First-principles data

Crystal  Space group  Method  Result  experiment
tetragonal Ca2PdSi2  P4/mbm  r²SCAN  electric field gradient Vzz at Ca -1.96 ×10²¹ V/m²; EFG asymmetry parameter η at the Ca site 0.76; abs(CQ) for Ca 1.93 MHz; max. NQR freq. (Ca) 0.388 MHz; electric field gradient Vzz at Pd 3.99 ×10²¹ V/m²; EFG asymmetry parameter η at the Pd site 0.00  -
rhombohedral thallium indium disulfide  R-3m  r2SCAN shifted to the HSE06 gap  long-wavelength refractive index 2.93; ε∞ 8.56; optical constant n at 589 nm 3.36; birefringence in the long-wavelength limit 0.317; birefringence (λ = 589 nm) 0.617; threshold energy for direct absorption of 1 per micrometer 2.05 eV  TlInS2 (C2/c): refractive index 2.58 (at 1100 nm, in the basal plane, 300 K, reflection and transmission), electronic permittivity 6.55 (in the basal plane, 300 K, Wemple-DiDomenico fit to the visible and near-infrared index)
A15 triniobium aluminide  -  r²SCAN  elastic modulus c11 259 GPa; elastic modulus c12 122 GPa; elastic modulus c44 18.1 GPa  -
monoclinic LiPoO2Br  P21/m  r²SCAN  electric field gradient Vzz at Li 0.21 ×10²¹ V/m²; EFG asymmetry parameter η at the Li site 0.08; abs(CQ) for Li 0.204 MHz; max. NQR freq. (Li) 0.102 MHz; electric field gradient Vzz at Po -93.3 ×10²¹ V/m²; EFG asymmetry parameter η at the Po site 0.25  -
tetragonal SnSi2As4  P-42m  r²SCAN  Bader partial charge averaged over Sn sites 0.72 e; Bader partial charge averaged over Si sites 0.94 e; Bader partial charge averaged over As sites -0.65 e  -
triclinic NaPbCu2Cl6  P1  r2SCAN+U+rVV10  magnetic moment 0.10 μB/atom  -
hexagonal YRh3SiB  P-6m2  r²SCAN  ρλ product along the least favorable axis 32.7 ×10⁻¹⁶ Ω m²  -
tetragonal Ni12AlGe3  P4/mmm  r²SCAN  magnetisation μ0M 0.11 T; spin polarization of the density of states at the Fermi level -70 %  -